1. rock salt barium monoselenide: MACE-MPA-0+D3(BJ) (machine-learned potential) bulk modulus 44 GPa; vs measured: bulk modulus 43.4 GPa
2. La2Ag17 [R-3m, #166]: PET-OMat-S (machine-learned potential) bulk modulus 75 GPa
3. WSnSe4 [P-6m2]: LDA bulk modulus 57 GPa
4. Pb2AlNbO6 [P4/mmm, #123]: MACE-MPA-0 (machine-learned potential) bulk modulus 166 GPa
5. rock salt barium monotelluride [Fm-3m, #225]: PBEsol bulk modulus 32 GPa; vs measured: bulk modulus 35.8 GPa
6. MgHgSe2 [P3m1, #156]: WC bulk modulus 48 GPa
7. Li12WMoN8 [P-4m2, #115]: PET-OMat-S (machine-learned potential) bulk modulus 82 GPa
8. W3Mo5 [P2/m, #10]: EAM (force field) bulk modulus 300 GPa
9. aluminium: RPBE bulk modulus 76 GPa; vs measured: bulk modulus 72.2 GPa (fcc, 298 K)
10. Ge11Si3 [Cm]: PET-OMAD-S (machine-learned potential) bulk modulus 69 GPa
11. Y2AlInN4 [R3m, #160]: MACE-MPA-0+D3(BJ) (machine-learned potential) bulk modulus 184 GPa
12. MgZnSn2O6 [R3]: SevenNet-l3i5 (machine-learned potential) bulk modulus 141 GPa